Calculated properties

At the DFT (r2SCAN) level, tetragonal HfTiMoAg (space group P4mm) shows a volume of 17.7 Å³ per atom.
At the DFT (r2SCAN) level, TiCoSb (space group P4/nmm) shows a volume of 16.2 Å³ per atom.
At the DFT-LDA level, rhombohedral CrB3 (space group R-3m) (on the lattice of WB3) (remark: doubtful: the average over energy may be far from the value at the Fermi level itself, and can even change the other way) shows a density of states within about 0.2 eV of the Fermi level of 0.393 states/eV per atom.
According to PET-OMAD-S (machine-learned potential), monoclinic HgIn2PbCl4 (space group C2/m) has a volume of 28.6 Å³ per atom.
In experiments on unstrained AgF (Fm-3m), the volume is 14.89 Å³/atom (diffraction). At the PET-OMat-S (machine-learned potential) level, hexagonal AgF (space group P6_3/mmc) (+2.4% biaxial strain in the (0001) plane) shows a volume of 15.5 Å³ per atom.
At the DFT (r2SCAN) level, WPdNi4 (space group F-43m) shows an energy of formation of -0.03 eV per atom.
At the GAM level, orthorhombic VSn (space group Cmmm) shows a density of states within about 0.4 eV of the Fermi level of 0.833 states/eV per atom.
According to PET-OMat-S (machine-learned potential), Na2InBiIBr5 (space group P1) (remark: without LO-TO splitting) has a top optical phonon of 148 cm⁻¹.
At the PET-MAD-S 1.6 (machine-learned potential) level, K2NiF4-type Ba2SnO4 (+1.5% uniaxial strain along [100]) shows an energy relative to the unstrained cell of 1.826 meV/atom and a uniaxial stress, positive in tension of 2.321 GPa.
According to DFT-LDA, monoclinic Ag2Sn (space group C2/c) has a density of states within about 0.2 eV of the Fermi level of 0.296 states/eV per atom.
According to DFT (r2SCAN), IrPS (space group P213) (+2.4% uniaxial strain along [001]) has a lowest optical phonon at the zone centre (negative if imaginary) of 135.1 cm⁻¹.
According to WC, orthorhombic Pb3HgSTe3 (space group Amm2) has a theoretical smallest direct gap of 0.588 eV.
According to HISS, SeO2 (space group P42/mbc) (+0.75% shear strain between [110] and [001]) has a theoretical band gap of 5.86 eV.
According to HSEsol, triclinic BaAu2SiTe3Se (space group P1) has a theoretical band gap of 1.09 eV.
According to DFT (PBEsol), tetragonal BaAl4Ge2Si (space group P4/mmm) has a theoretical band gap of 0.00 eV.
According to DFT (r2SCAN), trigonal Sn2PbSi (space group P3m1) (at 1.5 GPa) has a lowest optical phonon at the zone centre (negative if imaginary) of 21.44 cm⁻¹.